Computed values

compound	symmetry	case	theory	result	experimental value
CaLa2Se4	I-42d	(112) surface	r2SCAN	E_surf 0.6 J/m²	-
XeCl2	I4/mmm	-	r2SCAN	mass per unit volume 2.35 g/cc; energy relative to the most stable decomposition products 31 meV/atom; atomization energy per atom 0.93 eV atom⁻¹	-
Na2Pb2Te3	R-3m	-	r²SCAN, of the electrons alone, at long wavelengths	birefringence Δn 0.663; real part of the refractive index 3.266	-
Lu2In2Te3Se	R3m	-	r2SCAN	formation energy from the elements -1.2 eV atom⁻¹	-
PbBi3	R-3m	-	r²SCAN+D4	smallest principal plasma frequency 2.86 eV; max. eigenvalue of the ωp tensor 3.30 eV; plasma energy along the a direction 3.30 eV; plasma frequency along the b axis 3.30 eV; plasma frequency ωp along c 2.86 eV; square root of the Fermi-surface average of v_F² 5.69 10⁵ m/s	-
FeAsO4	Pbcn	-	r²SCAN+U	largest atom-resolved magnetic moment 4.04 μB; spontaneous magnetization 0.00 T; E(lowest non-FM order) − E(FM) -82 meV per magnetic atom	FeAsO4 (P21/c): ordered moment = 4.01 μB (for Fe, 4.2 K, time-of-flight neutron powder diffraction)
PbPtSe3	Pnma	temperature: 600, bands: hse06, carriers: electrons, doping: 19	strained cells' levels (r²SCAN, without spin-orbit coupling)	conduction-band deformation potential 1.5 eV	-
(201) SnS surface	P2_13	-	r²SCAN+rVV10	E_surf 0.5 J/m²	-
(015) Sc6Ag5 surface	Immm	-	r2SCAN	work function Φ 3.2 eV	-
Zn5Te4Se	P3m1	-	r²SCAN with independent particles and HSE06's gap, at long wavelengths	Δn(ω→0) in the IPA 0.035; long-wavelength refractive index (IPA) 2.66	-
LiTi3N4	Pm-3m	-	r2SCAN	net spin moment 0.0 μB/atom	-
KSbTe2	R-3m	temperature: 600, bands: hse06, doping: 21	Boltzmann transport at a constant relaxation time (r²SCAN's bands fitted to HSE06's, with spin-orbit coupling)	doping-optimized n-type power factor at 600 K for a 10 fs scattering time 8.9 μW/(cm K²); maximum n-type power factor along the best axis at 600 K (τ = 10 fs) 13.2 μW/(cm K²); n-type PF_best/PF_worst at 600 K and the optimal doping for the best axis 44.0; Seebeck coefficient at 600 K and a hole concentration of 10²¹ cm⁻³ in the constant relaxation time approximation 164 uV/K; conductivity effective mass m*c at 600 K for a hole concentration of 10²¹ cm⁻³ 1.12 m_0; Fermi surface complexity factor at a hole concentration of 10²¹ cm⁻³ and 600 K 5.5	-
Nb3As2Te	P-6m2	-	r2SCAN	compression modulus 151 GPa	-
SrPt2Si	R-3m	-	isotropic Eliashberg theory in r²SCAN	isotropic Migdal–Eliashberg critical temperature 1.5 K	-
Mg2HfB6	P6/mmm	-	r2SCAN	line resistivity at 8 nm linewidth and 300 K (square cross-section, r2SCAN) 14.9 μΩ cm	-
AcTa2O6	P4/mmm	-	r²SCAN+rVV10	formation energy from the elements -3.3 eV atom⁻¹	-
Y8N7	Fm-3m	-	r2SCAN	line resistivity at 8 nm linewidth and 300 K (square cross-section, r2SCAN) 68.1 μΩ cm	-
SnGeTe2	R3m	-	r2SCAN	mass per unit volume 6.08 g/cc; energy relative to the most stable decomposition products 35 meV/atom; atomization energy per atom 3.05 eV atom⁻¹	-
LiLu2AgMg8S12	P1	-	r2SCAN	mass per unit volume 3.93 g/cc; energy relative to the most stable decomposition products 18 meV/atom; atomization energy per atom 4.28 eV atom⁻¹	-
LaVO3	Pnma	-	r²SCAN+U	V/N 12 Å3/atom	volume = 12.08 Å³/atom (diffraction)
TlNbS3	Pnma	-	r²SCAN+rVV10	formation energy from the elements -0.9 eV atom⁻¹	-
Cu2HgGeTe3S	Cm	-	r²SCAN+rVV10	V/N 26 Å3/atom	-
NbVTe2Cl6O2F8	Cm	-	r²SCAN+rVV10	compression modulus 20 GPa	-
Tl4SnTe3	I4/mcm	temperature: 600, bands: hse06	Boltzmann transport at a constant relaxation time (r²SCAN's bands fitted to HSE06's, with spin-orbit coupling)	S (undoped, T = 600 K) -79 uV/K	-